First-principles data

| crystal | space group | system | theory | remark | result | experimental value |
|---|---|---|---|---|---|---|
| ThGa | #62 | -1.5% [001] uniaxial strain | DFT-PBEsol | - | volume per atom 25 Å^3/atom | unstrained ThGa (Pnma): volume 25.58 Å³/atom (diffraction) |
| ZrSi₂CGe₂ | #8 | - | PET-OMAD-S (machine-learned potential) | without LO-TO splitting | top zone-centre optical mode 816 1/cm | - |
| scandium tantalate | #119 | - | DFT-PBEsol | - | hole effective mass mh* harmonically averaged over directions 1.732 m0; VRH shear modulus G 55.50 GPa; Hill-averaged Young's modulus 150.8 GPa; elastic stiffness constant C11 399.3 GPa; elastic stiffness constant C12 102.2 GPa | - |
| Na₅LiSe₆ | #38 | - | PET-OMat-S (machine-learned potential) | doubtful | lowest Γ-point phonon frequency excluding acoustic modes (imaginary reported as negative) -41.27 1/cm | - |
| MoW2N3 | P-62c | -1% biaxial strain in the (11-20) plane | PET-MAD-S 1.6 (machine-learned potential) | - | volume per atom 10 Å^3/atom | - |
| Hf₅NbC₂N₄ | #164 | - | DFT-PBEsol | - | E_form -1.6 eV atom⁻¹ | - |
| RbWN₂F | #123 | - | DFT-PBE | - | D(E) averaged from about 0.2 eV below to about 0.2 eV above EF 0.343 states/eV per atom | - |
| AsSbSTe2 | - | sheet, +3% biaxial strain in its plane | HSE06@PBE | doubtful | E_vac − E_VBM 6.1 eV | - |
| TiC | P63/mmc | +2% biaxial strain in the (10-10) plane | DFT-PBEsol | - | calculated band-gap energy 0.0 eV | - |
| WSeTe | P63mc | +2% uniaxial strain along [11-20] | optB88-vdW | - | calculated band-gap energy 0.8 eV | - |
| cubic perovskite BiAlO3 | Pm-3m | at 2 GPa | DFT-PBEsol | without LO-TO splitting | top zone-centre optical mode 718 1/cm | - |
| Sr2HfSnO6 | I4/m | - | MACE-MPA-0 (machine-learned potential) | - | lowest Γ-point phonon frequency excluding acoustic modes (imaginary reported as negative) -75.16 1/cm | - |
| molybdenum monocarbide | #156 | (0001) plane strained biaxially by +3% | DFT (LDA) | - | cell length a 3.610 Å; lattice parameter c 20.93 Å; mass density 7.590 g/cm³; average nearest-neighbor distance ⟨dNN⟩ 2.059 Å; smallest first-neighbour distance of carbon 2.021 Å; longest C bond length in the first coordination shell 2.174 Å | unstrained MoC (hexagonal): density 8.78 g/cm³ |
| CoVSe₄ | #65 | - | PW91 | - | D(E) averaged from about 0.2 eV below to about 0.2 eV above EF 0.931 states/eV per atom | - |
| Sc₃GaAlN₅ | #8 | - | DFT-PBEsol | without LO-TO splitting | top zone-centre optical mode 693 1/cm | - |
| Pt₂Ni₂SiGe₃ | #6 | - | PET-OMat-S (machine-learned potential) | - | K0 141 GPa | - |